r²SCAN predicts that Sc<sub>4</sub>RuCo (space group I422, no. 97) has an electronic density of states near the Fermi level (within about 0.2 eV) of 0.925 states/eV per atom. PET-OMat-S (machine-learned potential) gives CoIn<sub>2</sub> (space group Fm-3m, no. 225) (on the lattice of PdIn2) a polycrystalline shear modulus in the Voigt-Reuss-Hill approximation of 22.01 GPa, a polycrystalline Young's modulus (Hill) of 56.18 GPa, a stiffness matrix element C11 of 73.91 GPa, a stiffness matrix element C12 of 25.77 GPa, a stiffness matrix element C44 of 20.73 GPa and a Poisson's ratio (Hill) of 0.276. r²SCAN predicts that GeSn<sub>8</sub>C<sub>3</sub> (space group P3m1, no. 156) has an E<sub>form</sub> of 0.6 eV per atom. LDA gives SO<sub>2</sub> (space group Aea2, no. 41) (at 6 GPa) a calculated energy band gap of 1.1 eV. PET-OMAD-S (machine-learned potential) gives CuAg2VS3Se (space group Cm) a volume of 23 Å³ per atom. r2SCAN+rVV10 gives Na2IrF6 (space group P-31m) (at 5 GPa) a net spin moment of 0.1 Bohr magnetons per atom. r²SCAN gives MnCu<sub>2</sub>Ga (space group Fm-3m, no. 225) (started as I4/mmm) an E<sub>form</sub> of -0.1 eV per atom. HSE06 gives Cd<sub>2</sub>Zn<sub>2</sub>STe<sub>3</sub> (space group R3m, no. 160) (on the lattice of Mg2Zn2STe3) a bulk modulus B of 52 GPa. GW (G0W0 from r2SCAN) gives C<sub>12</sub>H<sub>6</sub>N<sub>2</sub>O<sub>2</sub>S<sub>2</sub> (space group P2<sub>1</sub>/c, no. 14) a calculated minimum direct energy gap of 2.538 eV. In experiments on BaCu2Se2 (Pnma), the optical gap is 1.8 eV (roughly, at room temperature, by optical transmission and diffuse reflectance, on a polycrystal). evGW@r2SCAN predicts that orthorhombic BaCu<sub>2</sub>Se<sub>2</sub> (+1.5% biaxial strain in the (001) plane) has a calculated minimum direct energy gap of 1.357 eV and a median photon energy of the optical transitions of 4.777 eV. Experimentally, GaS (P63/mmc) has a band gap of 2.55 eV (derivative of transmittance and reflectance spectra). LC-ωPBE predicts that β-GaS (space group P6<sub>3</sub>/mmc, no. 194) has a calculated energy band gap of 7.1 eV. PBEsol gives SrZnSn (space group P-6m2, no. 187) an E<sub>form</sub> of -0.5 eV per atom. LDA gives NpSb<sub>2</sub> (space group P4/nmm, no. 129) (remark: not the ground state) an E<sub>form</sub> of 0.0 eV per atom. PBEsol gives Ti<sub>2</sub>Ga (space group Cmcm, no. 63) an electronic density of states near the Fermi level (within about 0.2 eV) of 0.999 states/eV per atom. rev-vdW-DF2 gives Hf<sub>8</sub>Ni<sub>4</sub>As<sub>3</sub>P (space group Cm, no. 8) (+1.5% biaxial strain in the (001) plane, other dimensions held) an electronic density of states near the Fermi level (within about 0.4 eV) of 0.675 states/eV per atom. WC predicts that RbLaV<sub>2</sub>O<sub>6</sub> (space group Fm-3m, no. 225) has a calculated energy band gap of 0.0 eV.